Calculated properties

| Compound | Space group | System | observed | Functional | Remark | Result |
|---|---|---|---|---|---|---|
| CaIrSn | P-62m | (10-10) surface, 6.2 Å film | - | r2SCAN | - | average nearest-neighbor distance 2.729 angstrom; extent of the slab's atomic coordinates along the surface normal 5.036 angstrom; minimum interatomic distance 2.597 angstrom |
| monoclinic LuHOSe | #11 | - | - | MACE-MPA-0+D3(BJ) (machine-learned potential) | - | atomic volume 15.3 Å³ per atom |
| rhombohedral ordered Sr0.25Ca1.75NH | #160 | - | - | r2SCAN | doubtful | hole conductivity effective mass (directional harmonic mean) 3.144 mₑ |
| monoclinic TeS2 | #5 | two-dimensional crystal, 4-layer-thick film | - | sX-LDA | - | calculated band gap 1.89 eV |
| T2-phase Ta5B2Ge | - | Al(B) center, doped with 12.5% aluminum | - | HSEsol | - | electronic density of states near the Fermi level (within about 0.4 eV) 0.268 states/eV per atom |
| tetragonal Pd15AuIn4 | #123 | V(In)^{0} center (site 1 of 2), 40-atom host supercell, chemical potentials taken from the elemental phases | - | MACE-MPA-0 (machine-learned potential) | - | formation energy E_f 3.17 eV |
| rhombohedral KTlI2 | #166 | Cd(Tl) center, 1 out of 7 | - | PBEsol | - | energy of substitution 1.41 eV |
| rhombohedral Ba2La2CoTe2O12 | #148 | - | ordered moment 0.63 μB (for Co, 1.6 K, powder neutron diffraction) | sX-LDA | - | calculated largest eigenvalue gap in the neighborhood of the Fermi level 4.076 eV; calculated electronic gap between occupied and empty levels 4.076 eV; largest on-site spin moment 2.829 μ_B |
| rhombohedral K8Na3Tl13 | #166 | Na(Tl)^{0} center (next to 5 K, 1 Na and 6 Tl), supercell of 24 atoms | - | r2SCAN+SOC | - | electronic density of states near the Fermi level (within about 0.4 eV) 0.342 states/eV per atom |
| ZnCd3O8 | R-3 | - | - | PBEsol | - | vL (polycrystal) 5.449 km s⁻¹; transverse elastic wave velocity in the polycrystal 2.620 km s⁻¹; θD from elastic constants 386.2 K |
| rhombohedral Pd3Sn4 | #166 | (10-11) facet, d_slab = 3.7 Å | - | PBEsol | - | surface energy σ 0.84 J/m^2 |
| SrCaPtAl | R3m | - | - | PBEsol | - | electronic density of states near the Fermi level (within about 0.2 eV) 0.764 states/eV per atom; average Fermi velocity 4.314 10⁵ m/s; Voigt–Reuss–Hill shear modulus 7.87 GPa; Young's modulus (Voigt–Reuss–Hill average) 21.62 GPa; stiffness matrix element C11 59.17 GPa; stiffness matrix element C12 42.76 GPa |
| AlB2-type BaGa2 | #191 | (11-20) facet, d_slab = 13.1 Å | - | vdW-DF-cx | - | electronic density of states near the Fermi level (within about 0.2 eV) 0.793 states/eV per atom |
| monoclinic SrPb2B3P3O15 | #5 | - | - | TM | doubtful: it includes the strain energy of another functional's geometry | mixing enthalpy with respect to P3221 PbBPO5 and P3221 SrBPO5 0.074 meV/atom |
| cubic Cu3AsSe4 | #215 | Sb(As) center, 1 out of 8 | - | PET-OMAD-S (machine-learned potential) | - | energy of substitution -0.25 eV |
| SrAuF4 | I4/mcm | O substituting for F, 1 in 16 | - | PBEsol | - | energy of substitution 1.83 eV |